Simulation summary

crystal & space group & system & functional & remark & result & measured \\
\hline
γ-TaNO & - & - & DD-r²SCANH & - & calculated bandgap 3.66 eV & optical gap = 2.15 eV (roughly, at an unstated temperature) \\
Zn$_3$CoN & P4/mmm, #123 & -2% uniaxial strain along [001] & PBEsol & without LO-TO splitting & highest optical phonon frequency at Γ 833 cm⁻¹ & - \\